DFT results

TiRhNiAl (P4mm, no. 99) was studied in MACE-MPA-0 (machine-learned potential), where its C44 equals 77.13 GPa, its Poisson's ratio from the Hill-averaged bulk and shear moduli equals 0.361, its speed of sound (longitudinal, polycrystalline) equals 5.904 km/s, its transverse sound velocity v_t of the polycrystalline aggregate equals 2.754 km/s and its θ_D from the mean sound velocity equals 387.6 K.

TiMoN2 (P-6m2) was studied in PET-OMAD-S (machine-learned potential), where its C44 equals 179.4 GPa, its Poisson's ratio from the Hill-averaged bulk and shear moduli equals 0.232, its speed of sound (longitudinal, polycrystalline) equals 8.651 km/s, its transverse sound velocity v_t of the polycrystalline aggregate equals 5.110 km/s and its θ_D from the mean sound velocity equals 793.1 K.

TiN (Fm-3m) (on the lattice of HfN) was studied in DFT-PBEsol, where its C44 equals 135.3 GPa, its Poisson's ratio from the Hill-averaged bulk and shear moduli equals 0.145, its speed of sound (longitudinal, polycrystalline) equals 7.522 km/s, its transverse sound velocity v_t of the polycrystalline aggregate equals 4.846 km/s and its θ_D from the mean sound velocity equals 705.5 K. In experiments on unstrained TiN (B1, Fm-3m), the Debye temperature is 636 K (calorimetric, computed per mole of metal atoms, not per mole of all atoms, low-temperature specific heat). In experiments on unstrained TiN (Fm-3m), the Poisson's ratio is 0.22, the longitudinal speed of sound is 9.4 km/s (Brillouin scattering) and the transverse speed of sound is 5.72 km/s (Brillouin scattering). In experiments on unstrained TiN (cubic, Fm-3m), the C44 is 170 GPa.

Within DFT-PBEsol, LiMgPtSn (F-43m, no. 216) is found to have a C44 of 76.35 GPa, a Poisson's ratio from the Hill-averaged bulk and shear moduli of 0.298, a speed of sound (longitudinal, polycrystalline) of 4.275 km/s, a transverse sound velocity v_t of the polycrystalline aggregate of 2.293 km/s and a θ_D from the mean sound velocity of 299.5 K.

CsCl-type CoGa (on the lattice of CoAl) was studied in DFT-PBEsol, where its C44 equals 131.6 GPa, its largest atomic spin magnetic moment equals 0.000 μB, its direction-averaged Drude plasma frequency equals 4.317 eV, its bulk resistivity × MFP, directional mean equals 13.60 10⁻¹⁶ Ω m², its Poisson's ratio from the Hill-averaged bulk and shear moduli equals 0.336 and its speed of sound (longitudinal, polycrystalline) equals 5.865 km/s.

Within PET-MAD-S 1.6 (machine-learned potential), NbTi3N4 (P4/mmm, no. 123) is found to have a C44 of 83.50 GPa, a Poisson's ratio from the Hill-averaged bulk and shear moduli of 0.291, a speed of sound (longitudinal, polycrystalline) of 8.416 km/s, a transverse sound velocity v_t of the polycrystalline aggregate of 4.570 km/s and a θ_D from the mean sound velocity of 707.5 K.

Within DFT-r2SCAN, CsCl-type LuAu is found to have a C44 of 46.33 GPa, a direction-averaged Drude plasma frequency of 6.218 eV, a bulk resistivity × MFP, directional mean of 11.04 10⁻¹⁶ Ω m², a Poisson's ratio from the Hill-averaged bulk and shear moduli of 0.322, a speed of sound (longitudinal, polycrystalline) of 3.373 km/s and a transverse sound velocity v_t of the polycrystalline aggregate of 1.730 km/s.

Within DFT-r2SCAN, Ag (Fm-3m) is found to have a C44 of 45.21 GPa, a direction-averaged Drude plasma frequency of 9.331 eV, a bulk resistivity × MFP, directional mean of 8.512 10⁻¹⁶ Ω m², a Poisson's ratio from the Hill-averaged bulk and shear moduli of 0.369, a speed of sound (longitudinal, polycrystalline) of 3.712 km/s and a transverse sound velocity v_t of the polycrystalline aggregate of 1.689 km/s. Measurements on Ag (Fm-3m) find a C44 of 46 GPa (cubic, single crystal, 298 K), a plasma energy of 9.17 eV (Drude fit to measured dielectric function), a Poisson's ratio of 0.379 (polycrystal, drawn rod, static lateral contraction), a longitudinal speed of sound of 3.65 km/s (isotropic) and a transverse speed of sound of 1.59 km/s (polycrystal, 293 K).